## HgMg3S3Se (R3m)
r²SCAN results
volume per atom: 24.4 Å3/atom

## ZrVSn (I4/mmm)
PBEsol results
volume per atom: 19.1 Å3/atom

## zinc diphosphide (Pna21), keeping the HgP2 lattice
DD-RSH-CAM results
calculated lowest direct bandgap: 2.510 eV
experiment: unstrained ZnP2 (P41212): smallest direct gap 2.46 eV (optical spectra)

## PtPd5 (P-6m2), keeping the PtAg5 lattice
PBEsol results
DOS within ~0.2 eV of EF: 2.602 states/eV per atom
isotropically averaged Drude plasma energy: 5.379 eV
Drude ħω_p (ab-plane component): 5.621 eV
ħω_p,c: 4.859 eV
product of resistivity and electron mean free path, averaged over directions: 4.925 10⁻¹⁶ Ω m²
ρ0λ within the basal plane: 4.232 10⁻¹⁶ Ω m²

## Au3InBi2 (I4/mmm)
HSE12s results
calculated electronic band gap: 0.00 eV

## BaCaZnAs2 (Cmc21)
MACE-MPA-0+D3(BJ) (machine-learned potential) results
elastic-constant Debye temperature TD: 271.4 K

## Fr6Se2IBr (P-6m2)
r²SCAN results
remark: without LO-TO splitting
highest phonon wavenumber at q = 0 (without LO–TO splitting): 140 cm-1

## Ca4MgCdPd4 (C2/m)
PET-OMAD-S (machine-learned potential) results
formation energy from the elements: -0.64 eV atom⁻¹

## MgZn3Se3Te (Amm2), under biaxial strain of -3% in the (001) plane
LDA results
volume per atom: 23.6 Å3/atom

## Na2HfWO6 (R-3)
PBEsol results
volume per atom: 12.0 Å3/atom

## nickel disilicide (Fm-3m), (001) in-plane biaxial strain of +2%, no out-of-plane cell relaxation
r²SCAN results
mean NN distance: 2.362 Å
shortest Ni–neighbor distance in the first coordination shell: 2.362 Å
distance from nickel to the furthest atom in its first coordination sphere: 2.362 Å

## YPSe4 (P-1), at 0.5 GPa
HSE06+D3 results
calculated lowest direct bandgap: 2.200 eV

## strontium peroxide (Immm), keeping the CaO2 lattice
HISS results
remark: without LO-TO splitting
highest phonon wavenumber at q = 0 (without LO–TO splitting): 1085 cm-1
experiment: unstrained SrO2 (I4/mmm): highest zone-centre phonon 865 cm⁻¹ (powder, Raman)

## CsCdGaCl6 (P312), on the lattice of CsPbGaCl6
MS-B86bl results
calculated lowest direct bandgap: 3.435 eV

## Y2Ag2TeSe3 (Cm)
PET-MAD-S 1.6 (machine-learned potential) results
shear modulus (VRH average): 24.96 GPa
Young's modulus E in the Hill approximation: 64.45 GPa
maximum phonon frequency at Γ (simulation cell): 192.6 cm-1
mixing enthalpy with respect to P-421m YAgSe2 and P-421m YAgTe2: 8.755 meV per atom
ν (Hill average): 0.291
vL (polycrystal): 3.726 km s⁻¹

## Cs2BaCa2Se4 (C2/m)
PBEsol results
electron effective mass m*: 0.29 m_0